C8H10MnN12 (P-1) / r2SCAN+rVV10 and HSE06 / wavenumber ν̃ of the most intense IR line: 2165 cm^-1 / IR intensity of the most intense mode: 4048 km/mol / sum of IR intensities: 14322 km/mol / maximum polar-mode LO frequency ωLO: 3536 cm^-1
In5As3Se3 (Pmm2), p-type carriers / r2SCAN + spin-orbit coupling (remark: The undoped crystal's own electrons and holes change the coefficient by 10 μV/K or more up to 10¹⁹ per cm³ at 600 K and up to 10¹⁹ at 900 K, and the second set's often at heavier doping and lower temperature too. Those values, of which some even have their sign reversed, hang on the gap, and on giving electrons and holes the same relaxation time. r2SCAN usually makes a gap too narrow. HSE06 gives these bands a gap of 0.85 eV) / maximum PF/τ at room temperature: 5.7 ×10¹⁰ W/(m K² s) / maximum PF/τ at 600 K: 11 ×10¹⁰ W/(m K² s) / maximum PF/τ at 900 K: 17 ×10¹⁰ W/(m K² s)
Ba3Zr2O7 (I4/mmm), p-type carriers / r2SCAN + spin-orbit coupling / maximum PF/τ at room temperature: 25 ×10¹⁰ W/(m K² s) / maximum PF/τ at 600 K: 34 ×10¹⁰ W/(m K² s) / maximum PF/τ at 900 K: 38 ×10¹⁰ W/(m K² s)
CaHfO3 (R-3) / r2SCAN / dimensionless Fröhlich coupling strength for electrons: 1.95 / electron polaron stabilization energy: 151 meV / polaronic electron mass: 0.80 m₀ / average LO phonon energy: 76 meV
PrP3O9 (C2221) / r2SCAN / volume per atom: 13.7 Å^3/atom; vs lab value: volume 13.49 Å³/atom (diffraction)
TlLuS2 (R-3m), holes / HSE06 + spin-orbit coupling / thermopower at 600 K for a doping level of 1e+18 cm⁻³: 468 μV/K / thermopower at 600 K for a doping level of 1e+19 cm⁻³: 273 μV/K / thermopower at 600 K for a doping level of 1e+20 cm⁻³: 108 μV/K
Ba2ZnSi2S7 (C2/c), at 300 K / r2SCAN+rVV10 / phononic part of the thermal conductivity for heat flow along the crystallographic a axis: 1.9 W m⁻¹ K⁻¹ / lattice thermal conductivity along the b axis: 2.0 W m⁻¹ K⁻¹ / κL along c: 2.1 W m⁻¹ K⁻¹
Tl2SnF6 (P-3m1), electrons / r2SCAN + spin-orbit coupling / thermopower at 900 K for a doping level of 1e+18 cm⁻³: -642 μV/K / thermopower at 900 K for a doping level of 1e+19 cm⁻³: -444 μV/K / thermopower at 900 K for a doping level of 1e+20 cm⁻³: -252 μV/K / thermopower at 900 K for a doping level of 1e+21 cm⁻³: -101 μV/K
Ba2ZnHfS5 (Cmc21) / r2SCAN (remark: signs depend on the cell's orientation) / second-order non-linear optical coefficient d31: -3.03 pm/V / second-order non-linear optical coefficient d33: 1.87 pm/V / second-order non-linear optical coefficient d32: 1.30 pm/V
Sr4NiO6 (R-3c), calculated at 600 K / r2SCAN+U / cubic force at classical thermal amplitudes (% of harmonic): 21 / four-phonon scattering as a percentage of all scattering of heat-carrying phonons: 8 / coherences' conductivity κC as a percentage of total lattice thermal conductivity: 21
Cu4HfS4 (I-42m) / r2SCAN / maximum thickness-shear-mode (TSM) coupling coefficient k²: 0.1 % / max. e31,f (clamped film): 0.12 C/m² / largest piezoelectric energy harvesting (PEH) figure of merit: 0.2 GPa
SrCo2Al9 (P6/mmm) / r2SCAN / maximum phonon energy: 60 meV